TiVSb4 (space group P2/m, #10) / DFT (r2SCAN) / mean atomic volume: 24.6 A^3/atom
ZnP2 (space group P41212) / r2SCAN+rVV10 / theoretical density: 3.63 g/cm3 / energy relative to the most stable decomposition products: -107 meV/atom / cohesive energy: 3.24 eV/atom [lab value: density = 3.51 g/cm³ (tetragonal)]
LaTa3O9 (space group P21/m, #11) / DFT (r2SCAN) / shear modulus of elasticity: 89 GPa / elastic modulus (E): 219 GPa
Li3AlVS4 (space group P21/m) / r2SCAN+rVV10 / mean atomic volume: 17.4 A^3/atom
(11-20) AgCu3O4 surface (space group P-6m2, #187) / DFT (r2SCAN) / E_vac − EF: 5.60 eV
TlNbF6 (space group R-3, #148) / r2SCAN+rVV10 / mean atomic volume: 15.4 A^3/atom
MgIn14TcO24 (space group P-1, #2) / HSEsol (remark: the magnetic order is undecided) / total magnetic moment per atom: 0.07 μ_B/atom
(104) SrRhGe3 surface (space group P4/nmm, #129) / DFT (r2SCAN) / surface energy: 0.58 J/m2
PtSi (platinum silicide) (space group P212121, #19) / DFT (r2SCAN) / enthalpy of formation: -0.69 eV/atom [lab value: PtSi (Pnma): formation enthalpy = -120 kJ/mol (298.15 K)]
Ta4ReAu2 (space group I4/mmm) / DFT (r2SCAN) / enthalpy of formation: -0.21 eV/atom
AlSi10C12P (space group P3, #143) / hybrid DFT (HSE06) / calculated band gap Eg: 3.10 eV
Cs2Ba2Te3 (space group I213, #199) / r2SCAN+rVV10 / total magnetic moment per atom: 0.00 μ_B/atom
Lu2HfS5 (space group C2/m, #12) / hybrid DFT (HSE06) / calculated band gap Eg: 2.30 eV
Ba3Ru4O16 (space group P-4) / DFT (r2SCAN) / theoretical density: 4.46 g/cm3 / cohesive energy: 4.89 eV/atom / total density of states (TDOS) at EF: 0.358 per eV per atom
(10-10) Zr3O2 surface (space group R-3c, #167) / DFT (r2SCAN) / surface energy: 1.87 J/m2
ZnAlAsS (space group Pca21, #29) / DFT (r2SCAN) / theoretical density: 3.91 g/cm3 / energy relative to the most stable decomposition products: 7 meV/atom / cohesive energy: 3.52 eV/atom
Lu5MgAl5SiO18 (space group Cm) / hybrid DFT (HSE06) / calculated band gap Eg: 5.15 eV
Be13C5N2 (space group C2, #5) / diffusion Monte Carlo on cohesion (with LDA's fixed nodes) / atomisation energy per atom calculated with diffusion QMC: 5.04 eV/atom
Ni6RuZn (space group P-6m2, #187) / DFT (r2SCAN) / theoretical density: 9.56 g/cm3 / energy relative to the most stable decomposition products: 64 meV/atom / cohesive energy: 4.46 eV/atom / total density of states (TDOS) at EF: 0.87 per eV per atom
(11-20) Zn2AuInS4 surface (space group R-3m, #166) / DFT (r2SCAN) / surface energy: 0.48 J/m2
LaBO3 (lanthanum borate) (space group Pnma, #62) / hybrid DFT (HSE06) / enthalpy of formation: -3.22 eV/atom
Na2Zn7Sn2As8 (space group P-4m2) / r2SCANh / calculated band gap Eg: 0.56 eV
LaBiO3 (space group C2/m, #12) / r2SCAN+U / mean atomic volume: 18.0 A^3/atom
CaHf2ZrN4 (space group P63/mmc), (10-12) surface / DFT (r2SCAN) / E_vac − EF: 3.21 eV